Sr2OS (11-20) surface (space group R-3m), film 4.0 angstroms in thickness by PBEsol → CBM depth below vacuum 1.9 eV
HfPtGe2 (100) surface (space group Pmn21), film 3.8 angstroms in thickness by AM05 → CBM depth below vacuum 3.9 eV
Sn2Ge2S3Te (space group Pm), freestanding sheet, 2-layer by rev-vdW-DF2 (remark: doubtful) → CBM depth below vacuum 4.6 eV
GaAlO3 (11-20) surface (space group R3c), film 7.3 angstroms in thickness by vdW-DF → CBM depth below vacuum 4.8 eV
As2Se3, freestanding sheet by PBEsol → CBM depth below vacuum 4.4 eV
Nb2W2Te3Se5, freestanding sheet by PBEsol (remark: doubtful) → CBM depth below vacuum 5.2 eV
AlSb (space group F-43m), (110) surface, 13.1 Å film by HSE06 → CBM depth below vacuum 4.0 eV [measured: electron affinity = 3.6 eV (single crystal, (110) face, 300 K)]
α-cristobalite SiO2 (space group P43212), (001) surface, 7.0 Å film by PBEsol → CBM depth below vacuum 4.5 eV [measured: SiO2 (amorphous): electron affinity = 0.9 eV (298 K)]
MgGeN2 (11-20) surface (space group P3m1), film 4.9 angstroms in thickness by HSE06 → CBM depth below vacuum 4.1 eV
ordered In0.4Ga0.6As (11-20) surface (space group R3m), film 8.2 angstroms in thickness by PBE → CBM depth below vacuum 3.9 eV
tetragonal HfO2 (100) surface, film 8.9 angstroms in thickness by PBE0@PBE → CBM depth below vacuum 1.0 eV [measured: HfO2 (phase not stated): electron affinity = 2.5 eV]
CdCl2-type CoCl2 (space group R-3m), freestanding sheet, 2-layer by r2SCAN+rVV10 → CBM depth below vacuum 5.4 eV
ordered Sn0.25Si0.75 (100) surface (space group C2/m), 9.9 Å layer with hydrogen surface passivation by rev-vdW-DF2 → CBM depth below vacuum 3.9 eV
WS2 (space group P63/mmc), freestanding sheet, 1 layer thick by LDA → CBM depth below vacuum 4.0 eV [measured: WS2 (R3m): electron affinity = 3.62 eV (film, 1 layer, inverse photoemission with UPS)]
In2AlP3 (space group P3m1), (11-20) surface, 6.1 Å film by HSE06@PBE → CBM depth below vacuum 4.6 eV
Na2O (space group Fm-3m), (111) surface, 12.8 Å film by PBE → CBM depth below vacuum 1.0 eV
In5PAs2Sb2 (11-20) surface (space group R3m), film 8.9 angstroms in thickness by LDA → CBM depth below vacuum 4.2 eV
wurtzite MgTe (11-20) surface, film 4.6 angstroms in thickness by LDA → CBM depth below vacuum 3.0 eV
Bi2Te3 (space group R-3m), freestanding sheet, 1 layer thick by PBE+D3(BJ) → CBM depth below vacuum 4.3 eV [measured: Bi2Te3 (R-3m): electron affinity = 5.2 eV]
ordered Zr0.5Ti0.5O2 (001) surface (space group I41/a), film 5.2 angstroms in thickness by LDA → CBM depth below vacuum 4.3 eV
SnPtTeSSe2, freestanding sheet by HSE06 (remark: doubtful) → CBM depth below vacuum 4.3 eV
GeSnO4 (space group Cmmm), (010) surface, 13.3 Å film by rev-vdW-DF2 → CBM depth below vacuum 6.5 eV
BiSb3Te6, neutral vacant Te site (site 1 of 6) in a sheet, simulation box of 20 atoms by PBEsol (remark: doubtful) → CBM depth below vacuum 4.4 eV
layered hexagonal AlN (space group P63/mmc), (10-10) surface, 11.4 Å film by r²SCAN → CBM depth below vacuum 2.4 eV [measured: AlN (P63mc): electron affinity = 1.9 eV]
ferroelectric NaNO2 (010) surface, film 5.5 angstroms in thickness by r²SCAN → CBM depth below vacuum 3.7 eV
In3PAs2 (010) surface (space group Imm2), film 19.2 angstroms in thickness by optB88-vdW → CBM depth below vacuum 4.6 eV
thortveitite-type Mg2As2O7 (110) surface (space group C2/m), film 5.2 angstroms in thickness by HSE06 → CBM depth below vacuum 4.0 eV
CuPt-ordered GaP0.5As0.5 (11-20) surface (space group R3m), film 11.8 angstroms in thickness by PBEsol+D3(BJ) → CBM depth below vacuum 4.1 eV
ZnGa2S4 (space group R-3m), freestanding sheet, 2-layer by r2SCAN+D3(BJ) → CBM depth below vacuum 3.8 eV
rock-salt MgO (110) surface, film 22.5 angstroms in thickness by PBE+D3(BJ) → CBM depth below vacuum 2.5 eV [measured: MgO (Fm-3m): electron affinity = 1 eV]
SnGeSi (space group C2/m), (100) surface, 12.4 Å film, hydrogen-capped by HSE06 → CBM depth below vacuum 3.6 eV
Sr2NF, film, in (11-20) orientation,, around 8 Å thick, {110} surface in the parent cubic setting, substitutional H on the outermost F sites by PBEsol → CBM depth below vacuum 1.5 eV